Simulation summary

Compound & Space group & Functional & Bulk modulus K [GPa] & observed \\
\hline
gallium monophosphide (GaP) & - & PET-OMat-S+D3(BJ) (machine-learned potential) & 82 & bulk modulus 88.7 GPa \\
PtMnTe$_2$ & Imm2 & PET-OMat-S (machine-learned potential) & 70 & - \\
In2GaPAs2 & I-4m2 & DFT-LDA & 65 & - \\
B$_5$N$_3$As$_2$ & Imm2 & PET-OMat-S (machine-learned potential) & 197 & - \\
AlSnGe$_2$ & Pmm2 & MACE-MPA-0 (machine-learned potential) & 64 & - \\
HgKCO$_3$F & P$\bar{6}$m2 & PET-OMat-S (machine-learned potential) & 52 & - \\
Zn$_2$VSc & P4/mmm & SevenNet-l3i5 (machine-learned potential) & 108 & - \\
rutile ZnF2 & P42/mnm & SevenNet-l3i5 (machine-learned potential) & 97 & bulk modulus 105.15 GPa (rutile, 296 K, adiabatic, Hill average from single-crystal elastic constants, ultrasonic pulse) \\